compound, symmetry, system, experimental value, theory, remark, result
tetragonal TaRh8, I4/mmm, -, -, r2SCAN, -, lattice parameter a 8.151 Å; cell parameter along the c axis 3.834 Å; density 13.09 g/cm3; ⟨dNN⟩ 2.699 Å; minimum interatomic distance 2.686 Å
trigonal ordered HgS0.5Se0.5, P3m1, "neutral Hg monovacancy (V_Hg) (next to 3 S and 1 Se), relative to the pure elements, supercell of 36 atoms", -, r2SCAN, -, formation enthalpy 2.21 eV
(010)-oriented monoclinic Ga6PAs5 surface, Cm, thickness t = 11.9 Å, -, PBEsol, -, surface energy σ 0.70 J/m2
tetragonal Y2Ge2O7, -, -, -, HSE06, -, single-crystal elastic constant C44 44.79 GPa; νH 0.313; longitudinal sound velocity vl (polycrystalline) 6.773 km/s; polycrystalline transverse sound velocity 3.536 km/s; Debye temperature (elastic) 499.9 K
monoclinic ZrSnS4, P21, -, -, r2SCAN, -, ΔEf -1.02 eV atom⁻¹
(010)-oriented orthorhombic Sc2TiRu3Si3 surface, Amm2, thickness t = 17.4 Å, -, r2SCAN+rVV10, -, density of electronic states g(E) within roughly 0.2 eV on either side of the Fermi level 0.478 states/eV per atom
chalcopyrite AgGaS2, I-42d, "Lu substituting for Ag, 1 in 10", "undoped AgGaS2 (I-42d): band gap 2.7 eV (300 K, thermal gap)", r2SCANh, -, calculated widest gap in the density of states around EF 1.774 eV; calculated energy gap between occupied and unoccupied states 0.000 eV
tetragonal Mg3BN3, P4/mmm, -, Mg3BN3 (P63/mmc): volume 12.46 Å³/atom (diffraction), PBEsol, -, mean atomic volume 10.7 Å3/atom
orthorhombic Mn3FePt2Ni6, Pmm2, "neutral Ni monovacancy (V_Ni) (site 3 of 3), cell size N_atoms = 24", -, r2SCAN, -, density of electronic states g(E) within roughly 0.4 eV on either side of the Fermi level 0.573 states/eV per atom; DOS spin polarization near EF -36.37 %; total magnetic moment per cell 38.36 μB; largest atomic spin magnetic moment 3.923 μB
(001)-oriented scheelite-type LiScF4 surface, -, thickness t = 12.5 Å, -, HSE06, -, surface energy σ 0.37 J/m2
rhombohedral SiSbTe3, R-3, -, -, rVV10, doubtful: the gap is so narrow that the bands may be inverted, electron effective mass m* 0.09 m_e
SrNiCu2, R3m, "neutral Cu vacancy (site 2 of 2), 32-atom cell, from the pure elements", -, HSE06, doubtful: it includes the strain energy of another functional's geometry, formation enthalpy 0.68 eV